Simulation summary

formula	symmetry	system	functional	remark	result	measured
LaThPb6	P4/mmm	-	r2SCAN meta-GGA	-	majority-minus-minority spin polarisation of the current 0.00 %; lowest Drude plasma frequency in any crystal direction 5.59 eV; ω_p (maximum over directions) 5.82 eV; resistivity–mean free path product 12.3 10⁻¹⁶ Ω m²; resistivity × electron MFP, best axis 11.8 10⁻¹⁶ Ω m²; ρλ figure of merit along the least favorable axis 13.2 10⁻¹⁶ Ω m²	-
stannite Cu2CdSiTe4	-	-	ensemble Monte Carlo (on r2SCAN's valleys corrected by HSE06)	-	electron drift velocity at 20 kV/cm 0.799 10⁷ cm/s	-
zinc-blende gallium arsenide	F-43m	-	HSE06 hybrid DFT	-	volume 22.9 Å3/atom	volume = 22.59 Å³/atom (diffraction)
Zn2SiSe4	I-4	temperature: 600, bands: hse06, carriers: holes, doping: 19	derived from AMSET without the carriers' screening of phonons (r2SCAN's bands fitted to HSE06's, with spin-orbit coupling), and from the phonons' Boltzmann equation (r2SCAN+rVV10)	-	figure of merit zT at 600 K and optimal hole doping, with κ_l scaled from its 300 K value 0.197	-
In7GaSb8	F-43m	-	r2SCAN+rVV10	-	cutoff MFP giving half of the total lattice thermal conductivity at 300 K by the BTE with the r2SCAN meta-GGA 270.4 nm; four-phonon (4ph) share of scattering among the phonons responsible for heat transport at 300 K from the Peierls–Boltzmann equation in r2SCAN 22.7 %	-
olivine-type sodium lutetium germanate	-	-	r2SCAN0	-	calculated smallest direct gap 6.74 eV; ρ_calc 6.03 g/cc; energy relative to the most stable decomposition products -39 meV/atom	-
barium silver selenide (BaAg4Se3)	Cmcm	temperature: 600, carriers: holes, doping: 19	phonons at Γ and the response to a field (r2SCAN+rVV10)	-	effective energy of the polar optical phonons 12 meV	-
magnesium mercury oxide (Mg3HgO4)	Pm-3m	(110) slab	r2SCAN+rVV10	-	surface energy γ 0.72 J m⁻²	-
Ba2Zn intermetallic	I4/mmm	-	anisotropic Eliashberg theory in r2SCAN	-	anisotropic Eliashberg T_c (r2SCAN, with any spin-orbit correction) 0.7 K	-
praseodymium copper silicide (PrCu2Si2)	I4/mmm	-	r2SCAN+rVV10	-	width of the hyperbolic energy window 0.00 eV; CIE 1976 a,b chroma 3; L* value 76; color coordinate a* 3; CIELAB b* 2; lowest plasma energy E_p over electric-field directions 5.26 eV	-
yttrium mercury oxide (Y2HgO4)	C2/m	-	r2SCAN meta-GGA	-	ρ_calc 7.08 g/cc; energy relative to the most stable decomposition products -16 meV/atom; E_coh 5.76 eV atom⁻¹	-
BaSn3O4	P-62c	-	r2SCANh	-	static relative permittivity 12.2	-
lead aluminum oxide (PbAl4O7)	C2/c	-	r2SCAN meta-GGA	with spin-orbit coupling	energy relative to the most stable decomposition products 41 meV/atom	-
Na2SeO4	P21/c	-	G0W0 with the Bethe-Salpeter equation (from r2SCAN)	-	lowest direct exciton energy (G0W0+BSE) 3.60 eV; binding energy E_b of the lowest singlet exciton (G₀W₀ bands) 1.16 eV	-
Cd3MnTe4	I-42m	-	r2SCAN meta-GGA	-	min ω_opt(Γ) 39 cm^-1	-
L21 Fe2TiAl	-	double counting: fixed, kelvin: 600, wavelength: 532	r2SCAN+DMFT at 600 K with a fixed double counting	-	band gap in the paramagnetic state (DMFT optics) 0.0 eV; reflectance at a wavelength of 532 nm from dynamical mean-field theory 53 %; α_DMFT(λ = 532 nm) 70.7 per μm; ratio of DMFT to DFT optical spectral weight up to 0.5 eV 75 %; DMFT-calculated solar-weighted absorptance of the optically smooth metal 44 %; DMFT-calculated visible light transmission (VLT) through a 10 nm metal layer 17 %	-
Ni9SiSb2	P-3m1	-	r2SCAN meta-GGA	-	width of the hyperbolic energy window 0.00 eV; CIE 1976 a,b chroma 10; L* value 83; color coordinate a* 0.00; CIELAB b* 10; lowest plasma energy E_p over electric-field directions 2.93 eV	-
Nd11Au4In9	Cmmm	(110) surface	r2SCAN meta-GGA	-	work function Φ 2.96 eV	-
lanthanum tin oxide (La2SnO5)	Pnma	-	HSE06 hybrid DFT	-	calculated band gap E_g 4.62 eV	-
LaMg4Pd intermetallic	Pmma	-	r2SCAN meta-GGA	-	r2SCAN square-wire resistivity ρ (w = 8 nm, T = 300 K, any SOC correction included) 50.3 uOhm cm; Drude relaxation time at 300 K (r2SCAN, with any spin-orbit correction) 8.9 fs; Ziman resistivity ρ_e-ph at T = 77 K (r²SCAN plus SOC correction, if any) 9.74 uOhm cm; ħω_p (r2SCAN, incl. any SOC correction) 3.28 eV; d ln ρ_e-ph/dT at T = 300 K (r2SCAN, SOC-corrected where applicable) 0.352 % per K; r2SCAN electrical resistivity anisotropy ratio (max/min, including any SOC correction) 1.87	-
Li2ZnGeO4	Pc	-	Boltzmann equation in r2SCAN	-	relative coherence contribution to the lattice thermal conductivity at 300 K (BTE, r2SCAN) 2.00 %; κ_L,max/κ_L,min at 300 K (r2SCAN, BTE) 1.23; lattice thermal conductivity along the least conductive direction at 300 K (BTE, r2SCAN) 12.38 W/mK; mean relative phonon linewidth at 300 K (BTE, r2SCAN) 1.10 %; mean phonon thermal conductivity at 300 K calculated with the r2SCAN functional 13.6 W/mK	-
MgSn2O5	Cmcm	-	r2SCAN meta-GGA	-	ρ_calc 5.46 g/cc; energy relative to the most stable decomposition products 57 meV/atom; E_coh 4.90 eV atom⁻¹	-
indium aluminum oxide (InAlO2)	Pna21	-	r2SCAN+rVV10	-	ρ_calc 4.55 g/cc; energy relative to the most stable decomposition products 209 meV/atom; E_coh 5.32 eV atom⁻¹	-
half-Heusler MgPtSb	F-43m	-	r2SCAN meta-GGA	-	width of the transparency window above the lowest plasmon 0.00 eV; width of the hyperbolic energy window 0.00 eV; CIE 1976 a,b chroma 36; L* value 55; color coordinate a* 36; CIELAB b* -4	-
Na3Ag intermetallic	Pmmn	-	r2SCAN meta-GGA	-	magnetic moment per atom 0.00 Bohr magnetons per atom	-
titanium germanide (Ti2Ge)	P-62m	-	rev-vdW-DF2	-	magnetic moment per atom 0.00 Bohr magnetons per atom	-
Pr4Ni2InB6	R-3m	-	Meep, on r2SCAN	-	polarization extinction ratio (PER) of the wire grid at 248 nm 28.4 dB; wire grid polarizer transmission (248 nm) 46 %	-
zirconium niobium carbide (ZrNb2C2)	R-3m	-	r2SCAN meta-GGA	-	modulus of rigidity 133 GPa; elastic modulus (E) 333 GPa	-
thortveitite-type scandium pyrogermanate	-	-	HSE06 hybrid DFT	-	calculated band gap E_g 6.38 eV	-
Ti5GeSi2	Cmcm	-	r2SCAN meta-GGA	-	bulk modulus B 145 GPa	-
Ta4GeC2	Cmcm	-	r2SCAN meta-GGA	-	mean imaginary relative permittivity ε″ due to interband transitions in the 800–2500 nm range 49.4; volume-normalized absorption cross-section of a small spherical particle in water, averaged over λ = 700–1350 nm 4.3 μm² per μm³; volume-normalized absorption cross-section of a small spherical particle in water, averaged over λ = 400–700 nm 13.4 μm² per μm³	-
BaIn2P2	P21/m	-	r2SCAN meta-GGA	-	lattice thermal conductivity along the a axis at 300 K from the Boltzmann transport equation with r2SCAN 2.41 W/mK; lattice thermal conductivity along the b axis at 300 K (BTE, r2SCAN) 4.41 W/mK; lattice contribution to the c-axis thermal conductivity at 300 K from Boltzmann transport theory at the r2SCAN level 1.62 W/mK; cutoff MFP giving half of the total lattice thermal conductivity at 300 K by the BTE with the r2SCAN meta-GGA 31.3 nm; isotopically pure average lattice thermal conductivity at 300 K (r2SCAN, BTE) 2.81 W/mK; four-phonon (4ph) share of scattering among the phonons responsible for heat transport at 300 K from the Peierls–Boltzmann equation in r2SCAN 9.2 %	-